Task: estimate the r2SCAN result for B<sub>3</sub>CrNi (Cmcm).
Answer: maximum magnetic moment on an individual atom 1.75 Bohr magnetons, saturation magnetisation μ_0M_s 0.00 T, absolute value of the spin polarization at E<sub>F</sub> 0.0 % and energy of the lowest non-ferromagnetic order relative to the ferromagnetic state -80.7 meV per magnetic atom

Q: What does r2SCAN give for Lu<sub>5</sub>Pd<sub>4</sub>Y (P4/mmm)?
A: The maximum magnetic moment on an individual atom is 0.35 Bohr magnetons, the saturation magnetisation μ_0M_s is 0.06 T, the absolute value of the spin polarization at E<sub>F</sub> is 16 % and the energy of the lowest non-ferromagnetic order relative to the ferromagnetic state is 12 meV per magnetic atom.

As measured, BaGeMn (P4/nmm) has an ordered moment of 3.7 μB (for Mn, by neutron diffraction).
Q: What does r²SCAN+rVV10 give for BaGeMn (P4/nmm)?
A: The maximum magnetic moment on an individual atom is 4.06 Bohr magnetons, the saturation magnetisation μ_0M_s is 0.00 T, the absolute value of the spin polarization at E<sub>F</sub> is 0.0 % and the energy of the lowest non-ferromagnetic order relative to the ferromagnetic state is -223 meV per magnetic atom.

Q: What does r2SCAN give for BeHf (Cmcm) (remark: the magnetic order is undecided)?
A: The maximum magnetic moment on an individual atom is 0.11 Bohr magnetons, the saturation magnetisation μ_0M_s is 0.11 T, the absolute value of the spin polarization at E<sub>F</sub> is 28 % and the energy of the lowest non-ferromagnetic order relative to the ferromagnetic state is 3 meV per magnetic atom.

Task: estimate the r2SCAN result for La<sub>6</sub>PbTl (Fm-3m).
Answer: maximum magnetic moment on an individual atom 0.21 Bohr magnetons, saturation magnetisation μ_0M_s 0.08 T, absolute value of the spin polarization at E<sub>F</sub> 1 % and energy of the lowest non-ferromagnetic order relative to the ferromagnetic state 6 meV per magnetic atom

Q: What does r2SCAN give for double perovskite CrMoO<sub>6</sub>Sr<sub>2</sub> (Fm-3m)?
A: The maximum magnetic moment on an individual atom is 2.19 Bohr magnetons, the saturation magnetisation μ_0M_s is 0.20 T, the absolute value of the spin polarization at E<sub>F</sub> is 100 % and the energy of the lowest non-ferromagnetic order relative to the ferromagnetic state is 144 meV per magnetic atom.

Q: What does r2SCAN give for H<sub>3</sub>RuYb (Pm-3m) (remark: the magnetic order is undecided)?
A: The maximum magnetic moment on an individual atom is 0.22 Bohr magnetons, the saturation magnetisation μ_0M_s is 0.05 T, the absolute value of the spin polarization at E<sub>F</sub> is 70 % and the energy of the lowest non-ferromagnetic order relative to the ferromagnetic state is 2.4 meV per magnetic atom.

Task: estimate the r2SCAN result for Li17Sr6Si7 (Fm-3m).
Answer: maximum magnetic moment on an individual atom 0.30 Bohr magnetons, saturation magnetisation μ_0M_s 0.02 T, absolute value of the spin polarization at E<sub>F</sub> 94 % and energy of the lowest non-ferromagnetic order relative to the ferromagnetic state 12 meV per magnetic atom

Task: estimate the r2SCAN result for Ga<sub>5</sub>V<sub>2</sub> (P4/mbm).
Answer: maximum magnetic moment on an individual atom 1.74 Bohr magnetons, saturation magnetisation μ_0M_s 0.00 T, absolute value of the spin polarization at E<sub>F</sub> 0.0 % and energy of the lowest non-ferromagnetic order relative to the ferromagnetic state -125 meV per magnetic atom

Q: What does r²SCAN+D3 give for BaN<sub>2</sub> (barium diazenide) (C2/m)?
A: The maximum magnetic moment on an individual atom is 0.30 Bohr magnetons, the saturation magnetisation μ_0M_s is 0.00 T and the energy of the lowest non-ferromagnetic order relative to the ferromagnetic state is -43 meV per magnetic atom.

Task: estimate the r²SCAN+rVV10 result for In<sub>5</sub>Ti<sub>2</sub> (P4/mbm).
Answer: maximum magnetic moment on an individual atom 0.78 Bohr magnetons, saturation magnetisation μ_0M_s 0.00 T, absolute value of the spin polarization at E<sub>F</sub> 0.0 % and energy of the lowest non-ferromagnetic order relative to the ferromagnetic state -12 meV per magnetic atom

Q: What does r2SCAN give for Au<sub>2</sub>Zr (I4/mmm) (remark: the magnetic order is undecided)?
A: The maximum magnetic moment on an individual atom is 0.22 Bohr magnetons, the saturation magnetisation μ_0M_s is 0.00 T, the absolute value of the spin polarization at E<sub>F</sub> is 0.0 % and the energy of the lowest non-ferromagnetic order relative to the ferromagnetic state is -1.3 meV per magnetic atom.

Q: What does r2SCAN give for Cd<sub>2</sub>ScZr (Pm-3m)?
A: The maximum magnetic moment on an individual atom is 0.28 Bohr magnetons, the saturation magnetisation μ_0M_s is 0.07 T and the absolute value of the spin polarization at E<sub>F</sub> is 18 %.

Task: estimate the r2SCAN result for LaY2PdAg2 (P4/mmm) (remark: the magnetic order is undecided).
Answer: maximum magnetic moment on an individual atom 0.14 Bohr magnetons, saturation magnetisation μ_0M_s 0.02 T, absolute value of the spin polarization at E<sub>F</sub> 9 % and energy of the lowest non-ferromagnetic order relative to the ferromagnetic state 0.0 meV per magnetic atom

Q: What does r2SCAN give for Hf<sub>2</sub>In<sub>4</sub>Ti (P4/mbm)?
A: The maximum magnetic moment on an individual atom is 1.02 Bohr magnetons, the saturation magnetisation μ_0M_s is 0.00 T, the absolute value of the spin polarization at E<sub>F</sub> is 0.0 % and the energy of the lowest non-ferromagnetic order relative to the ferromagnetic state is -24 meV per magnetic atom.

Q: What does r2SCAN give for Fe2CoCu2Al4 (I4/mmm)?
A: The maximum magnetic moment on an individual atom is 1.03 Bohr magnetons, the saturation magnetisation μ_0M_s is 0.00 T and the absolute value of the spin polarization at E<sub>F</sub> is 0.0 %.

In experiments on Cr2O3 (R-3c), the ordered moment is 2.8 μB (corundum, for Cr, neutron diffraction).
Q: What does r²SCAN+U+rVV10 give for α-chromic oxide?
A: The maximum magnetic moment on an individual atom is 2.38 Bohr magnetons, the saturation magnetisation μ_0M_s is 0.00 T and the energy of the lowest non-ferromagnetic order relative to the ferromagnetic state is -49 meV per magnetic atom.

Q: What does r²SCAN+U give for CoF<sub>6</sub>Ge (R-3)?
A: The maximum magnetic moment on an individual atom is 2.67 Bohr magnetons, the saturation magnetisation μ_0M_s is 0.00 T and the energy of the lowest non-ferromagnetic order relative to the ferromagnetic state is -1 meV per magnetic atom.

Task: estimate the r2SCAN result for CaMnZnP2 (#156).
Answer: maximum magnetic moment on an individual atom 3.88 Bohr magnetons, saturation magnetisation μ_0M_s 0.00 T and energy of the lowest non-ferromagnetic order relative to the ferromagnetic state -204 meV per magnetic atom

Task: estimate the r2SCAN result for Sc3MoC4 (Immm).
Answer: maximum magnetic moment on an individual atom 0.33 Bohr magnetons, saturation magnetisation μ_0M_s 0.00 T, absolute value of the spin polarization at E<sub>F</sub> 0.0 % and energy of the lowest non-ferromagnetic order relative to the ferromagnetic state -9 meV per magnetic atom

Q: What does r2SCAN give for GaZr<sub>3</sub> (I-4) (remark: the magnetic order is undecided)?
A: The maximum magnetic moment on an individual atom is 0.17 Bohr magnetons, the saturation magnetisation μ_0M_s is 0.08 T, the absolute value of the spin polarization at E<sub>F</sub> is 14 % and the energy of the lowest non-ferromagnetic order relative to the ferromagnetic state is 2.2 meV per magnetic atom.

Q: What does r2SCAN give for Li3SrNiP2 (R3m) (remark: the magnetic order is undecided)?
A: The maximum magnetic moment on an individual atom is 0.22 Bohr magnetons, the saturation magnetisation μ_0M_s is 0.03 T, the absolute value of the spin polarization at E<sub>F</sub> is 48 % and the energy of the lowest non-ferromagnetic order relative to the ferromagnetic state is -0.1 meV per magnetic atom.

Q: What does r2SCAN give for CoGe<sub>2</sub>Na<sub>2</sub>Ni (P-4m2)?
A: The maximum magnetic moment on an individual atom is 1.37 Bohr magnetons, the saturation magnetisation μ_0M_s is 0.00 T, the absolute value of the spin polarization at E<sub>F</sub> is 0.0 % and the energy of the lowest non-ferromagnetic order relative to the ferromagnetic state is -66 meV per magnetic atom.

Task: estimate the PBE result for FeGaRh<sub>2</sub> (Fm-3m).
Answer: maximum magnetic moment on an individual atom 3.20 Bohr magnetons, saturation magnetisation μ_0M_s 0.90 T, absolute value of the spin polarization at E<sub>F</sub> 86 % and energy of the lowest non-ferromagnetic order relative to the ferromagnetic state 19 meV per magnetic atom

Q: What does PBE give for BBe<sub>3</sub>CaRh<sub>6</sub> (P-6m2)?
A: The maximum magnetic moment on an individual atom is 0.10 Bohr magnetons, the saturation magnetisation μ_0M_s is 0.03 T, the absolute value of the spin polarization at E<sub>F</sub> is 12 % and the energy of the lowest non-ferromagnetic order relative to the ferromagnetic state is 1 meV per magnetic atom.

Experiment gives In2MnNiO6 (P21/c) an ordered moment of 3 μB (for Mn, 1.5 K, neutron powder diffraction).
Q: What does r²SCAN+U give for In<sub>2</sub>MnNiO<sub>6</sub> (R3)?
A: The maximum magnetic moment on an individual atom is 2.77 Bohr magnetons, the saturation magnetisation μ_0M_s is 0.53 T and the energy of the lowest non-ferromagnetic order relative to the ferromagnetic state is 6.4 meV per magnetic atom.

Q: What does r²SCAN+rVV10 give for AgO<sub>6</sub>V<sub>2</sub> (P-1)?
A: The maximum magnetic moment on an individual atom is 0.37 Bohr magnetons, the saturation magnetisation μ_0M_s is 0.00 T and the energy of the lowest non-ferromagnetic order relative to the ferromagnetic state is -48.7 meV per magnetic atom.

Q: What does r²SCAN+U give for FeNi<sub>4</sub>O<sub>5</sub> (I4/m)?
A: The maximum magnetic moment on an individual atom is 3.41 Bohr magnetons, the saturation magnetisation μ_0M_s is 0.00 T and the energy of the lowest non-ferromagnetic order relative to the ferromagnetic state is -103 meV per magnetic atom.

Q: What does r²SCAN+rVV10 give for NiAs-type vanadium monotelluride (P6<sub>3</sub>/mmc)?
A: The maximum magnetic moment on an individual atom is 2.51 Bohr magnetons, the saturation magnetisation μ_0M_s is 0.00 T and the energy of the lowest non-ferromagnetic order relative to the ferromagnetic state is -164 meV per magnetic atom.

Q: What does r²SCAN+rVV10 give for Br<sub>4</sub>K<sub>2</sub>NbO (P4mm)?
A: The maximum magnetic moment on an individual atom is 0.36 Bohr magnetons, the saturation magnetisation μ_0M_s is 0.00 T and the energy of the lowest non-ferromagnetic order relative to the ferromagnetic state is -5 meV per magnetic atom.

Task: estimate the r²SCAN+U result for Bi7Ni2Fe3O18 (P3).
Answer: maximum magnetic moment on an individual atom 3.92 Bohr magnetons, saturation magnetisation μ_0M_s 0.00 T and energy of the lowest non-ferromagnetic order relative to the ferromagnetic state -131 meV per magnetic atom

Q: What does HSE06 give for Ni<sub>2</sub>O<sub>6</sub>ScY (R3)?
A: The maximum magnetic moment on an individual atom is 1.64 Bohr magnetons and the saturation magnetisation μ_0M_s is 0.00 T.